Computed values

HSE12 run on scheelite ScVO4, Sb(Sc), sublattice concentration 1/4 finished: calculated max. energy gap near E_F = 2.995 eV, calculated energy gap between occupied and unoccupied states = 2.995 eV [measured: undoped ScVO4 (I41/amd): optical gap = 3.49 eV (77 K, lowest band of the luminescence excitation spectrum)]
r²SCAN+D3(BJ)-ATM run on rhombohedral ZrTi6Sn4 (space group R-3m, #166) finished: DOS near E_F (about ±0.4 eV) = 0.959 states/eV per atom
B3LYP run on triclinic RuOs2P12 (space group P-1, #2) finished: median photon energy of the optical transitions = 5.657 eV
r2SCAN run on Ti2ZnN (space group P63/mmc), Co substituting for Zn, 1 in 8 finished: cell length a = 2.988 angstrom, lattice parameter c = 13.32 angstrom, ⟨d_NN⟩ (dopant site, 12-fold coordination) = 2.869 angstrom, relative change in volume per atom = -1.021 %
HSE06 run on (010) monoclinic ZrTi2Nb6 surface (space group C2/m, #12), 4.6 Å thick finished: calculated electronic band gap = 0.00 eV
PBEsol+DMFT run on triclinic VPt2S4Te2 (space group P-1, #2) finished: largest local d moment surviving at long times in the paramagnet = 1.597 μ_B, largest instantaneous d-shell magnetic moment = 2.239 μ_B
PET-OMat-S (machine-learned potential) run on tetragonal Fe5CoNi4 (space group P4/mmm, #123) finished: elastic stiffness c44 = 109.2 GPa, VRH Poisson's ratio = 0.302, polycrystalline P-wave velocity = 5.526 km s⁻¹, polycrystalline shear wave velocity = 2.941 km s⁻¹, Debye temperature (elastic) = 437.3 K
r2SCAN run on La5YNi4Au4 (space group P-1) finished: DOS near E_F (about ±0.4 eV) = 0.699 states/eV per atom, ΔH_mix relative to La3Ni2Au2 (C2/m) and Y3Ni2Au2 (C2/m) = 9.122 meV per atom